First-principles data

[HSE06+D3(BJ)] monoclinic C₂H₉N₁₁O₈ in C2/c, pressure: 1.5 GPa: calculated energy gap = 4.53 eV
[r2SCAN-L] triclinic Cu₂HgSeSiTe₃ in P1: calculated energy gap = 0.35 eV
[HSE06] Na2LiSbTe4 in I-4: calculated energy gap = 0.82 eV
[B3LYP] monoclinic O₄Se in C2/c (remark: not the ground state; doubtful): calculated energy gap = 1.73 eV
[HSE06] tetragonal Au₂MgSe₄Si in I4̄2m: calculated energy gap = 0.86 eV
[HSE06] monoclinic B₂La₂N₂PdRh in C2: calculated energy gap = 0.00 eV
[r²SCAN] Ag2SnSe3 in Cmc21, -3% biaxial strain in the (001) plane (remark: doubtful: the gap is so narrow that the bands may be crossed or inverted): calculated energy gap = 0.04 eV [expt.: unstrained Ag2SnSe3 (phase not stated): band gap 0.84 eV (77 K, photoelectric gap, photoconductivity)]
[GW (G₀W₀@r2SCAN)] orthorhombic C₄H₁₆Cl₆N₂Pt in Immm: calculated energy gap = 5.07 eV
[LDA] tetragonal Br₆Cs₂HgPd in I4/mmm, uniaxial ε_[100] = -3%, ε⊥ = 0: calculated energy gap = 1.24 eV
[HSE06] orthorhombic AsInO₃ in Pnma: calculated energy gap = 3.33 eV
[HSE06] tetragonal AsIn₄NP₂ in I4̄2m: calculated energy gap = 0.29 eV
[HSE06] rhombohedral N₈Sn₃Y₅ in R3̄m: calculated energy gap = 0.00 eV
[HSE06+D3] monoclinic C₆H₄N₂O in P2₁/c, pressure: 2 GPa: calculated energy gap = 3.44 eV
[r2SCAN+D3(BJ)] cubic B₄Nb₃Ta in Pm3̄m, +1.6% axial strain in the [110] direction: calculated energy gap = 0.00 eV
[HISS] cubic Ca₃OZn in Pm3̄m, +1% (110) biaxial strain: calculated energy gap = 0.00 eV
[r²SCAN] Sc6TeSe4 in C2/m, on the lattice of Sc6TeS4: calculated energy gap = 0.00 eV
[HSE06] rhombohedral Pb₇S₃Se₃Te in R3m, +2% (0001) biaxial strain: calculated energy gap = 0.70 eV
[r2SCAN+rVV10] CePtSi in P63/mmc: calculated energy gap = 0.00 eV [expt.: CePtSi (I41md): band gap 0 eV (a metal, no gap)]
[PBEsol+DMFT] hexagonal AlCo₆GaSi₄ in P6/mmm: calculated energy gap = 0.00 eV
[HSE06+D3(BJ)] WSSe in R3m: calculated energy gap = 1.13 eV [expt.: WSSe (P3m1): optical gap 1.89 eV (film, 1 layer, 4 K, reflectance contrast and photoluminescence)]
[HSE06] antipolar orthorhombic hafnium oxide, -1% axial strain in the [100] direction: calculated energy gap = 5.97 eV [expt.: unstrained HfO2 (phase not stated): band gap 5.8 eV (approximate value)]
[HSE06] Ba3NaMg4 in P4/mmm, on the lattice of Ba3SrMg4: calculated energy gap = 0.00 eV
[evGW@r2SCAN] B-Ta2O5 in C2/c, +2% biaxial strain in the (100) plane, other dimensions held: calculated energy gap = 5.22 eV [expt.: unstrained Ta2O5 (phase not stated): band gap 4.0 eV]
[r²SCAN] triclinic C₁₄H₁₄B₂N₂O₁₂Pt in P1̄, pressure: 6 GPa: calculated energy gap = 1.37 eV